Computed values

| formula | symmetry | system | theory | result | measured |
|---|---|---|---|---|---|
| ScInGeSiO7 | P1 | - | RPBE | computed minimum direct energy gap 3.572 eV | - |
| ReNbS₂Se₂ | P3m1 | - | rev-vdW-DF2 | atomic volume 19.6 Å3/atom | - |
| 2H-AlN | - | -1.5% uniaxial strain parallel to [112̄0] | MEAM (force field) | atomic volume 10.4 Å3/atom | unstrained AlN (P63mc): volume 10.43 Å³/atom (diffraction) |
| AlIn3N2As2 | Pm | - | PBEsol | density of states within about 0.2 eV of the Fermi energy 0.124 states/eV per atom | - |
| MoTeO₆ | Pmn2₁ | - | rev-vdW-DF2 | atomic volume 12.2 Å3/atom | - |
| Fe2CoPdNi4 | Pmmm | - | PBEsol | longest Ni bond length in the first coordination shell 2.564 Å | - |
| ordered CdS₀.₂₅Se₀.₇₅ | Cm | +3% strain along [010], no Poisson relaxation | PBEsol | electron effective mass 0.06 mₑ | - |
| graphite (C) | P63/mmc | - | LDA | elastic constant C44 4.78 GPa; Hill-averaged Poisson ratio 0.205 | C44 3.84 GPa (graphite, from TA phonon dispersion slope, inelastic neutron scattering), Poisson's ratio 0.31 (graphite, polycrystal, 298 K, isotropic graphite, extrapolated to zero porosity) |